DFT results

PbFBr in P4/nmm, S substituting for Br, 1 in 8 / PET-OMat-S+D3(BJ) (machine-learned potential) / energy of substitution: 2.18 eV
Sc₂AsPO₈ in #119 / optB88-vdW / longitudinal wave velocity of the polycrystalline aggregate: 7.999 km s⁻¹ / transverse sound velocity v_t of the polycrystalline aggregate: 4.275 km s⁻¹ / Debye temperature from elastic constants: 633.7 K
NASICON-type CaTi₄P₆O₂₄, neutral interstitial Ti, 35-atom cell / WC / total spin moment per cell: 0.010 μ_B / maximum local spin moment: 1.591 μ_B
Al₆Te₂SSe₃, 2D sheet / PBE+D3(BJ) (remark: doubtful: it includes the strain energy of another functional's geometry) / enthalpy of formation: -0.51 eV/atom
ordered In₀.₃₇₅Ga₀.₆₂₅As in #8 / LDA / enthalpy of formation: -0.27 eV/atom
PbSeO₃ (lead(II) selenite) in #11 / PBE / a-axis lattice constant: 4.600 Å / b: 5.673 Å / cell length c: 6.794 Å / calculated density: 6.567 g/cm3 / mean nearest-neighbour distance: 1.880 Å / interaxial angle β in the conventional cell: 107.6 deg [experimental value: a = 4.544, b = 5.514, c = 6.634 Å (single crystal, single-crystal X-ray diffraction, on the paper's own axes), density 7.08 g/cm³ (monoclinic, X-ray density)]
InAs (indium monoarsenide), (110)-oriented film, about 11 Å thick / PBE / theoretical minimum direct band gap: 0.666 eV
YCo2B2 in I4/mmm, Pd substituting for Co, 1 in 10 / LDA (remark: doubtful: it includes the strain energy of another functional's geometry) / energy of substitution: 0.91 eV
3C-gallium monophosphide, (110) surface, 15.4 Å film / rSCAN / theoretical electronic band gap: 1.36 eV [experimental value: GaP (F-43m): band gap 2.24 eV (p-type)]
InBr₃ (indium tribromide) in #12, 2D sheet, 1 layer / r2SCAN+D3(BJ) (remark: doubtful) / directional harmonic mean hole mass ⟨1/m_h*⟩⁻¹: 0.966 m₀
SnPbSi₄Ge₆ in #1 / revTPSS (remark: doubtful: it includes the strain energy of another functional's geometry) / mixing energy relative to SnSi₂Ge₃ and PbSi₂Ge₃ in the Cm structure: 1.373 meV/atom
SnGeSi in #164 / PBE (remark: doubtful) / N(E) within ~0.4 eV of E_F: 0.081 states/eV per atom
beta-cesium trichlorochromate(II) / PBE (remark: not the ground state) / maximum local spin moment: 3.782 μ_B [experimental value: CsCrCl3 (phase not stated): ordered moment 3.2 μB (for Cr, neutron diffraction)]
Hf2ZrTi2N5 in I4/mmm, (110) surface, 8.8 Å film / PBEsol / N(E) within ~0.2 eV of E_F: 0.454 states/eV per atom
zinc orthosilicate phase II, neutral Li interstitial, 28-atom cell / r2SCAN (remark: doubtful) / total spin moment per cell: 0.176 μ_B / maximum local spin moment: 0.006 μ_B
fcc elemental ruthenium, (001) surface, 16.9 Å film / PBEsol / specific surface energy: 3.38 J/m^2
zinc-blende CdSe in F-43m, (110) surface, 6.6 Å film / WC (remark: doubtful: it includes the strain energy of another functional's geometry) / specific surface energy: 0.42 J/m^2
SnGe₂SeTe₂ in #156, (11-20) surface, 6.3 Å film / PBE (remark: doubtful: it includes the strain energy of another functional's geometry) / specific surface energy: 0.28 J/m^2
Ti2GaSeS2 in C2 / PBEsol / enthalpy of formation: -0.90 eV/atom
Hf2S3Se in P3m1, Sb substituting for S (site 1 of 3), 1 in 12 / r2SCAN+rVV10 (remark: doubtful) / total spin moment per cell: 0.444 μ_B / maximum local spin moment: 0.117 μ_B
ordered Sn₀.₅Ge₀.₅S₀.₅Se₁.₅, Al incorporated on the Ge sublattice in a sheet, 25% Al / LDA (remark: doubtful) / vacuum work function: 6.11 eV
CdSnTe₃ in #160 / PBE / cell volume per atom: 30.9 Å³ per atom
NiAs-type chromium monoantimonide in #194, (10-10) surface, 10.1 Å film / AM05 (remark: doubtful: it includes the strain energy of another functional's geometry) / specific surface energy: 1.18 J/m^2
Ni₂B (dinickel boride) in #140, (101) surface, 8.0 Å film / PET-OMat-S (machine-learned potential) / specific surface energy: 2.27 J/m^2